r2SCAN run on rock salt scandium monoselenide (#225), +1.5% biaxial strain in the (110) plane finished: volume = 20.7 Å³/atom; vs lab value: unstrained ScSe (Fm-3m): volume 20.09 Å³/atom (diffraction)
bond-order (force field) run on zinc blende cadmium selenide (#216), +1% biaxial strain in the (110) plane finished: volume = 27.9 Å³/atom; vs lab value: unstrained CdSe (P63mc): volume 28.05 Å³/atom (diffraction)
HSE06 run on Sc5Al3N8 (#71) finished: volume = 10.3 Å³/atom
HISS run on Eu2Au4ZnGaIn2 (#21) finished: volume = 23.1 Å³/atom
BLYP run on K2HfF4BrCl (#8), at 3 GPa finished: volume = 20.7 Å³/atom
r²SCAN+D3(BJ)-ATM run on Sn2S3Se (#2), +0.8% biaxial strain in the (100) plane finished: volume = 24.7 Å³/atom
BEEF-vdW run on GaAl4P5 (#82), -1.6% biaxial strain in the (001) plane finished: volume = 20.5 Å³/atom
HSE06 run on ScIn2AlN4 (#65), at 6 GPa finished: volume = 11.0 Å³/atom
SevenNet-0 (machine-learned potential) run on SnPbHf2O6 (#160) finished: volume = 14.6 Å³/atom
r2SCAN run on ZrTa3Cr8 (#115) finished: volume = 14.0 Å³/atom
r²SCAN+rVV10 run on monoclinic arsenic triselenide finished: volume = 26.1 Å³/atom; vs lab value: volume 25.93 Å³/atom (diffraction)
HSE06 run on ZnCN2 (I-42d) finished: volume = 13.4 Å³/atom; vs lab value: volume 13.16 Å³/atom (293 K, diffraction)